Calculated properties

Ge₈SSe₆Te [P1, no. 1] by PBEsol => unit-cell parameter a 3.933 Å, cell parameter along the b axis 7.018 Å, c-axis lattice parameter 13.58 Å
M-YTaO₄ [C2/c, no. 15], Mo dopant on an Y site, 1 in every 8 substituted by HSE06 => unit-cell parameter a 6.949 Å, cell parameter along the b axis 10.97 Å, c-axis lattice parameter 5.016 Å, average distance from the impurity site to the 8 nearest atoms 2.367 Å, ΔV_atom/V_atom -0.635 %
MgSc₄Ir₂Cu [R3̄m, no. 166] by r²SCAN => unit-cell parameter a 4.630 Å, c-axis lattice parameter 22.77 Å
BaMo₃Se₃ [P6₃/m, no. 176] by r²SCAN => unit-cell parameter a 9.035 Å, c-axis lattice parameter 4.505 Å, density ρ 6.904 g/cm3, average nearest-neighbor distance ⟨dNN⟩ 2.760 Å, average nearest-neighbor distance around Mo (CN = 10) 2.700 Å; vs experiment: a = 9.07, c = 4.31 Å
Sc₂Rh₅B₂Ge [P4/mbm, no. 127], Zr dopant on a Sc site, 1 in every 8 substituted by r²SCAN => unit-cell parameter a 9.130 Å, c-axis lattice parameter 3.164 Å, average distance from the impurity site to the 17 nearest atoms 2.927 Å, ΔV_atom/V_atom 0.349 %
SrSnS₂ [P2₁/m, no. 11] by PBEsol => unit-cell parameter a 4.202 Å, cell parameter along the b axis 4.143 Å, c-axis lattice parameter 11.77 Å, density ρ 4.385 g/cm3, average nearest-neighbor distance ⟨dNN⟩ 2.831 Å, angle between the a and c axes of the conventional cell 90.63 degrees
CsBF₄ [Pnma, no. 62], K dopant on a Cs site, 1 in every 4 substituted by r²SCAN => unit-cell parameter a 9.470 Å, cell parameter along the b axis 5.621 Å, c-axis lattice parameter 7.574 Å, average distance from the impurity site to the 17 nearest atoms 3.221 Å, ΔV_atom/V_atom -5.438 %
Cs₂CdPb [Cmcm, no. 63], K dopant on a Cs site, 12.5% K substitution by HSE06 => unit-cell parameter a 12.12 Å, cell parameter along the b axis 8.929 Å, c-axis lattice parameter 7.102 Å, average distance from the impurity site to the 15 nearest atoms 4.348 Å, ΔV_atom/V_atom -2.273 %
delafossite ScCuO2 [R-3m], Se substituting for Cu, 1 in 7 by r²SCAN => unit-cell parameter a 3.203 Å, c-axis lattice parameter 17.31 Å, average distance from the impurity site to the 2 nearest atoms 2.035 Å, ΔV_atom/V_atom 0.802 %
InCrO3 [Pnma] by HSE06 (remark: not the ground state) => unit-cell parameter a 5.351 Å, cell parameter along the b axis 7.569 Å, c-axis lattice parameter 5.155 Å, density ρ 6.834 g/cm3, average nearest-neighbor distance ⟨dNN⟩ 2.013 Å, minimum interatomic distance 1.968 Å; vs experiment: a = 5.354, b = 7.548, c = 5.16 Å (1.5 K, neutron powder diffraction, on the paper's own axes)
Hf₅Se₉Te [P3m1, no. 156], Cl dopant on a Se site (site 1 of 9), 1 in every 27 substituted by r²SCAN+D3(BJ) => unit-cell parameter a 3.761 Å, c-axis lattice parameter 31.39 Å, average distance from the impurity site to the 3 nearest atoms 2.712 Å, ΔV_atom/V_atom -0.471 %
TaNb₂Ru₅ [Pbam, no. 55], Zr dopant on a Ta site, 1 in every 4 substituted by r²SCAN => unit-cell parameter a 5.425 Å, cell parameter along the b axis 10.50 Å, c-axis lattice parameter 4.304 Å, average distance from the impurity site to the 8 nearest atoms 2.672 Å, ΔV_atom/V_atom 0.493 %
PdSe [P4₂/m, no. 84], Y dopant on a Pd site (site 1 of 3), 1 in every 16 substituted by r²SCAN => unit-cell parameter a 6.841 Å, c-axis lattice parameter 6.998 Å, average distance from the impurity site to the 4 nearest atoms 2.785 Å, ΔV_atom/V_atom 2.083 %
CuIn [P63/mmc], Sn substituting for In, 1 in 12 by r²SCAN => unit-cell parameter a 7.820 Å, c-axis lattice parameter 4.225 Å, average distance from the impurity site to the 6 nearest atoms 2.812 Å, ΔV_atom/V_atom 0.674 %
perovskite YTiO₃ [Pnma, no. 62] by PBEsol => unit-cell parameter a 5.651 Å, cell parameter along the b axis 7.573 Å, c-axis lattice parameter 5.264 Å; vs experiment: a = 5.69, b = 7.583, c = 5.318 Å (127 K, diffraction, on the paper's own axes)
La₆Cu₃Zn₁₁InGa₉ [P2, no. 3] by r²SCAN => unit-cell parameter a 6.092 Å, cell parameter along the b axis 10.54 Å, c-axis lattice parameter 9.595 Å
2H-WSe₂ [P6₃/mmc, no. 194], Lu dopant on a W site, 1 in every 8 substituted by r²SCAN+D3(BJ) => unit-cell parameter a 3.365 Å, c-axis lattice parameter 13.00 Å, average distance from the impurity site to the 6 nearest atoms 2.667 Å, ΔV_atom/V_atom 3.548 %
TaWMoP₃ [P6̄m2, no. 187], Cr dopant on a Mo site, 1 in every 6 substituted by r²SCAN => unit-cell parameter a 3.250 Å, c-axis lattice parameter 19.35 Å, average distance from the impurity site to the 6 nearest atoms 2.393 Å, ΔV_atom/V_atom -0.736 %
hexagonal Gd₂O₃, Sr dopant on a Gd site, 1 in every 12 substituted by PBEsol => unit-cell parameter a 3.720 Å, c-axis lattice parameter 5.842 Å, average distance from the impurity site to the 7 nearest atoms 2.535 Å, ΔV_atom/V_atom 1.062 %
Ti₄Nb₄Si₅Ge₃ [Pm, no. 6], Sb dopant on a Si site (site 3 of 5), 1 in every 10 substituted by r²SCAN => unit-cell parameter a 8.909 Å, cell parameter along the b axis 3.596 Å, c-axis lattice parameter 8.950 Å, average distance from the impurity site to the 12 nearest atoms 2.915 Å, ΔV_atom/V_atom 2.246 %
BaAuGe [P2₁3, no. 198], Sb dopant on a Ge site, 1 in every 8 substituted by r²SCAN => unit-cell parameter a 6.988 Å, average distance from the impurity site to the 3 nearest atoms 2.741 Å, ΔV_atom/V_atom 2.093 %
CaYPd₄Al₂ [P6̄m2, no. 187] by r²SCAN => unit-cell parameter a 4.332 Å, c-axis lattice parameter 9.389 Å, density ρ 6.623 g/cm3, average nearest-neighbor distance ⟨dNN⟩ 2.691 Å, minimum interatomic distance 2.583 Å
Y₂ZrSb₃ [I4/mmm, no. 139], Pb dopant on a Sb site (next to 2 Y and 4 Zr), 1 in every 15 substituted by r²SCAN => unit-cell parameter a 4.301 Å, c-axis lattice parameter 18.21 Å, average distance from the impurity site to the 6 nearest atoms 3.057 Å, ΔV_atom/V_atom 0.273 %
CuInSi₂O₆ [R3, no. 146], Ag dopant on a Cu site, 1 in every 4 substituted by r²SCAN => unit-cell parameter a 4.813 Å, c-axis lattice parameter 14.82 Å, average distance from the impurity site to the 3 nearest atoms 2.207 Å, ΔV_atom/V_atom 1.429 %